Simulation summary

A sheet of InSb3Se3TeS2 was studied in PBE+D3 (remark: doubtful), where its electron affinity equals 4.61 eV.
A sheet of epsilon-InSe (3-layer) was studied in HSEsol, where its electron affinity equals 4.54 eV. In experiments on InSe (layered, R3m), the electron affinity is 4.45 eV (few layers).